Calculated properties

formula, space group, method, intrinsic resistivity at 300 K [μΩ-cm], measured
BaSrPdAg, Amm2, r²SCAN, 19, -
Rh6SnSb, Fm-3m, PBEsol+SOC, 33, -
Zr3NiRhPdAl3, P-6, r²SCAN, 44, -
CdI2-type titanium ditelluride, -, r²SCAN, 88, "resistivity 439 μΩ cm (single crystal, 295 K)"
BaPdSi3, I4mm, r²SCAN, 26, -
SmPtP, P-6m2, r²SCAN, 36, -
YCu2, Imma, r²SCAN, 31, -
TaW, Cm, r²SCAN, 9, -
HfZr5, P6/mmm, PBEsol+SOC, 37, -
TaV4W, F-43m, PBEsol+SOC, 13, -
Pt2CuIn, P4/mmm, PBEsol+SOC, 8, -
MgTa3Ru4, I4/mmm, r²SCAN, 47, -